First-principles data

Formula & Symmetry & System & Method & Remark & Result & experiment \\
\hline
Ba2OsP2 & I4/mmm & - & r2SCAN & - & DOS within ~0.2 eV of EF 0.437 states/eV per atom; spin polarization near EF -41.46 %; largest single-site spin moment (m_max) 0.371 μ_B & - \\
In2Al4As5Bi & P3m1 & -0.75% (0001) biaxial strain & AM05 & - & volume per atom 25.8 Å³/atom & - \\
lanthanum tantalate & I4_1/a & - & PBEsol & - & volume per atom 13.8 Å³/atom & LaTaO4 (Cmc21): volume = 13.61 Å³/atom (diffraction) \\
Pd4Cu3Ge & I4/mmm & -1.2% (001) biaxial strain & PBEsol & - & volume per atom 13.2 Å³/atom & - \\
Ni8As2P & C2/m & +0.8% (001) biaxial strain & r2SCAN & - & DOS within ~0.4 eV of EF 0.539 states/eV per atom; strain energy Es 0.969 meV atom⁻¹; average in-plane stress (tensile positive) 1.710 GPa & - \\
sulfur(IV) oxide & Aea2 & 0.5 GPa & rev-vdW-DF2 & - & volume per atom 16.6 Å³/atom & SO2 (Aea2) at ambient pressure: volume = 18.45 Å³/atom (143 K, diffraction) \\
CuPt4Ag3 & P3m1 & - & PBEsol & - & DOS within ~0.2 eV of EF 0.940 states/eV per atom & - \\
RbLiSe & P4/nmm & - & PET-OMat-S+D3(BJ) (machine-learned potential) & - & volume per atom 25.5 Å³/atom & - \\
IrCuAl2 & Cmme & -2.4% [010] uniaxial strain & PET-OMat-S (machine-learned potential) & - & volume per atom 13.5 Å³/atom & - \\
SrCu3Ge4O12 & Im-3 & - & vdW-DF2 & - & formation energy from the elements -1.56 eV atom⁻¹ & - \\
Pd3Sb4 & C2/m & 7.5 GPa & SCAN+rVV10 & - & DOS within ~0.2 eV of EF 0.388 states/eV per atom & - \\
Sr6ZnAl & Cmmm & - & LDA & - & volume per atom 36.6 Å³/atom & - \\
Ir4NiCu5 & P3m1 & - & PBEsol & - & net spin moment 0.08 Bohr magnetons per atom & - \\
MgGa2SSe3 & P1 & -1% [001] uniaxial strain & PET-OMAD-S (machine-learned potential) & - & strain energy Es 0.387 meV atom⁻¹; σ (uniaxial, tension positive) -0.511 GPa & - \\
LiYTi2O6 & R3 & - & PBEsol & - & volume per atom 10.8 Å³/atom & - \\
ScPd2Ga4 & R-3m & - & HSE06 & - & DOS within ~0.2 eV of EF 0.270 states/eV per atom & - \\
NbCu & P4/nmm & - & PBEsol & - & frequency of the lowest Γ-point optical mode (negative values denote imaginary frequencies) 114.0 cm⁻¹ & - \\
Ca2MgAg4Al3 & P-4m2 & - & PBEsol & - & formation energy from the elements -0.26 eV atom⁻¹ & - \\
In6GaN7 & R3 & +2.4% [1-100] uniaxial strain & B3PW91 & - & computed E_gap 0.93 eV & - \\
NiIn2AlO6 & R3 & - & AM05 & - & net spin moment 0.10 Bohr magnetons per atom & - \\
In7Pb5 & Pmm2 & +0.75% (001) biaxial strain & r²SCAN+SOC & doubtful & strain energy Es 0.464 meV atom⁻¹ & - \\
ordered AlTe0.5Se0.5 & P3m1 & - & r²SCAN+D3(BJ) & - & GH 17.01 GPa; aggregate Young's modulus Y (VRH) 42.26 GPa; single-crystal elastic constant C11 87.27 GPa; single-crystal elastic constant C12 23.29 GPa; single-crystal elastic constant C13 8.75 GPa & - \\
La2FeIr4Sn3 & P-4m2 & cell parameters taken from La2FeIr4Ge3 & PBEsol+DMFT & - & largest screened d-shell local moment in the paramagnetic phase 2.057 μ_B; largest instantaneous d-shell moment m_inst 2.481 μ_B & - \\
gamma-Si3N4 & Fd-3m & +0.8% uniaxial strain along [110] & PBEsol & - & volume per atom 8.3 Å³/atom & unstrained Si3N4 (P63/m): volume = 10.39 Å³/atom (200 K, diffraction) \\
BN & F-43m & +2% biaxial strain in the (111) plane & PBEsol & - & static k value 7.1 & unstrained BN (F-43m): static permittivity = 7.1 (300 K, infrared reflectivity) \\
Ni6CuCo & P4/mmm & - & PBEsol & - & net spin moment 0.64 Bohr magnetons per atom & - \\
Ca2MnI6 & R-3 & - & DD-RSH-CAM & - & computed E_gap 5.21 eV & - \\
Mn4FePtCo4 & P4mm & - & MACE-MPA-0 (machine-learned potential) & - & frequency of the lowest Γ-point optical mode (negative values denote imaginary frequencies) 69.34 cm⁻¹ & - \\
CsK2TlCl4 & P2/m & +1.5% biaxial strain in the (010) plane & PBEsol & - & hole effective mass (harmonic mean over directions) 1.792 m_0; median optical transition energy 8.592 eV; strain energy Es 1.209 meV atom⁻¹; average in-plane stress (tensile positive) 0.436 GPa & - \\
C6H6ClN & P21/m & - & HSE06+D3(BJ) & - & computed smallest valence-to-conduction band gap at the same k-point 4.901 eV & - \\
C18H12N2Se2 & P-1 & - & rVV10 & - & a-axis length 3.512 Å; unit-cell edge length b 8.071 Å; lattice constant c 13.00 Å; density 1.923 g/cm3; nearest-neighbor distance averaged over all atoms 1.201 Å; minimum distance from C to its nearest neighbors 1.088 Å & - \\
Si3CGe2 & P-4m2 & - & PBEsol & - & DOS within ~0.4 eV of EF 0.116 states/eV per atom & - \\